In3GaTeSe3 in P3m1
functional: PBE+D3(BJ)
cell volume per atom: 29.3 Å³/atom

Si3C2Ge in P3m1
functional: LDA
cell volume per atom: 13.2 Å³/atom

RuBiFe2O6 in R3, at 3 GPa
functional: PET-OMat-S (machine-learned potential)
cell volume per atom: 11.7 Å³/atom

TiVO4 in I-4m2, +3.6% biaxial strain in the (001) plane
functional: PET-OMat-S (machine-learned potential)
cell volume per atom: 11.9 Å³/atom

GaAlAsSb in R3m
functional: LDA
cell volume per atom: 25.2 Å³/atom

AlN in Fm-3m, at 6 GPa
functional: SevenNet-l3i5 (machine-learned potential)
cell volume per atom: 8.2 Å³/atom
measured: AlN (P63mc) at ambient pressure: volume 10.43 Å³/atom (diffraction)

Ga3Al2As5 in R3m
functional: r2SCAN
cell volume per atom: 22.8 Å³/atom

ScZnTlC2 in P-4m2, at 10 GPa
functional: RPBE
cell volume per atom: 15.6 Å³/atom

copper iron selenide (CuFeSe2) in P3m1
functional: PBEsol
cell volume per atom: 21.1 Å³/atom
measured: CuFeSe2 (P-42c): volume 21.12 Å³/atom (diffraction)

ScGaN2 in Imma
functional: PET-OMAD-S (machine-learned potential)
cell volume per atom: 10.4 Å³/atom

TiPt2Se6 in P-3m1
functional: GFN1-xTB (tight binding)
cell volume per atom: 18.7 Å³/atom

Cu2MgSiS4 in P-3m1
functional: PBE
cell volume per atom: 19.3 Å³/atom
measured: Cu2MgSiS4 (Pmn21): volume 18.83 Å³/atom (293 K, diffraction)

tin dioxide (SnO2) in P3221
functional: PBEsol
cell volume per atom: 16.7 Å³/atom
measured: SnO2 (P42/mnm): volume 11.92 Å³/atom (diffraction)

MgZnHf2O6 in R3
functional: SevenNet-l3i5 (machine-learned potential)
cell volume per atom: 11.8 Å³/atom

Sr2SnZrO6 in P4/mmm
functional: PW91
cell volume per atom: 14.4 Å³/atom

Ga3Al2InN3P3 in P31m
functional: MS2
cell volume per atom: 16.1 Å³/atom

SiGe in P3m1
functional: Tersoff (force field)
cell volume per atom: 21.3 Å³/atom

Li3TaSe2Te2 in Cm
functional: PBEsol
cell volume per atom: 32.3 Å³/atom

Co3Pt2Ni3 in P4mm
functional: PET-OMat-S (machine-learned potential)
cell volume per atom: 12.1 Å³/atom

MgCd3O4 in Cm, at 5 GPa
functional: PBEsol
cell volume per atom: 14.5 Å³/atom

WMoS4 in P-6m2, +2.25% biaxial strain in the (0001) plane
functional: GFN1-xTB (tight binding)
remark: doubtful: it relaxed to a cell whose proportions differ from the given one's by over 8%
cell volume per atom: 18.0 Å³/atom

lanthanum hafnate pyrochlore
functional: PET-OMAD-S (machine-learned potential)
cell volume per atom: 14.2 Å³/atom

A-type yttrium oxide in P-3m1
functional: PW91
cell volume per atom: 13.7 Å³/atom
measured: Y2O3 (Ia-3): volume 14.87 Å³/atom (diffraction)

Li2TaVO6 in R3
functional: LDA
cell volume per atom: 9.6 Å³/atom

2H-gallium(II) sulfide
functional: LDA
cell volume per atom: 20.7 Å³/atom
measured: volume 21.57 Å³/atom (diffraction)

Ca2TiZrO6 in P4/mmm
functional: SevenNet-0 (machine-learned potential)
cell volume per atom: 13.1 Å³/atom

InSbNi2O6 in R3
functional: PBEsol
cell volume per atom: 10.9 Å³/atom

HfNbTi2Si4 in Pmmm, +1.6% biaxial strain in the (100) plane
functional: PBEsol
cell volume per atom: 15.5 Å³/atom

AlB5N6 in Amm2, at 3 GPa
functional: GFN1-xTB (tight binding)
cell volume per atom: 9.3 Å³/atom

Li6AsO5Cl in F-43m, +1.5% biaxial strain in the (001) plane
functional: PBEsol
cell volume per atom: 11.5 Å³/atom

wurtzite InSb in P63mc, +0.8% uniaxial strain along [1-100]
functional: PET-OMat-S (machine-learned potential)
cell volume per atom: 36.7 Å³/atom
measured: unstrained InSb (F-43m): volume 33.85 Å³/atom (diffraction)

Ga2NP in Pm, +1% biaxial strain in the (100) plane
functional: PBEsol
cell volume per atom: 15.6 Å³/atom